Calculated properties

| crystal | space group | case | functional | remark | result | measured |
|---|---|---|---|---|---|---|
| TaNbW2Co3 | P6/mmm | - | DFT-r2SCAN | - | crystal density 14.04 g/cm³; energy relative to competing phases 93 meV/atom; atomisation energy per atom 6.36 eV atom⁻¹; total density of states (TDOS) at EF 0.62 per eV per atom | - |
| CsAlC2N4 | I-42d | - | r²SCAN+rVV10 | - | crystal density 2.44 g/cm³; energy relative to competing phases 1 meV/atom; atomisation energy per atom 5.51 eV atom⁻¹ | - |
| rubidium nickel trichloride | Pm-3m | - | DFT-r2SCAN | - | volume 22.7 Å3/atom | RbNiCl3 (P63/mmc): volume = 24.74 Å³/atom (diffraction) |
| Cu3SiTe3 | R-3 | - | DFT-r2SCAN | - | volume 24.1 Å3/atom | - |
| NiHfAs | Pnma | - | DFT-r2SCAN | - | elastic shear modulus 74 GPa; E 194 GPa | - |
| Sr2NiSbO6 | I4/m | - | r²SCAN+U | - | crystal density 6.17 g/cm³; energy relative to competing phases 30 meV/atom | - |
| OsNiSi | F-43m | - | DFT-r2SCAN | - | crystal density 11.33 g/cm³; energy relative to competing phases 205 meV/atom; atomisation energy per atom 6.00 eV atom⁻¹; total density of states (TDOS) at EF 0.62 per eV per atom | - |
| Ir3ThSi2 | P6/mmm | - | DFT-r2SCAN | - | crystal density 14.40 g/cm³; energy relative to competing phases 55 meV/atom; atomisation energy per atom 7.11 eV atom⁻¹; total density of states (TDOS) at EF 0.30 per eV per atom | - |
| Li2NiO3 | C2/m | - | r²SCAN+U | - | total magnetic moment per atom 0.00 μB per atom | - |
| LuTlCsF5 | C222_1 | - | DFT-PBE | - | volume 20.7 Å3/atom | - |
| AuPt2S2Cl2 | C2/m | - | r²SCAN+D4 | - | formation energy -0.43 eV atom⁻¹ | - |
| LiGdF4 | I41/a | - | r²SCAN+rVV10 | - | total magnetic moment per atom 0.00 μB per atom | - |
| tantalum(IV) selenide | Pnma | - | DFT-PBE | - | formation energy -0.40 eV atom⁻¹ | - |
| sodium bismuth disulfide | C2 | - | HSE06+D3 | - | calculated energy gap 1.33 eV | NaBiS2 (alloy, Fm-3m): band gap = 1.4 eV (nanostructure, optical absorption) |
| Bi2TbO4I | P4/mmm | - | DFT-HSE06 | 4f levels left out | calculated energy gap 2.24 eV | - |
| Ca2Hf3Sb2O13 | P-1 | no spin | DFT-r2SCAN | - | crystal density 6.94 g/cm³; atomisation energy per atom 6.16 eV atom⁻¹ | - |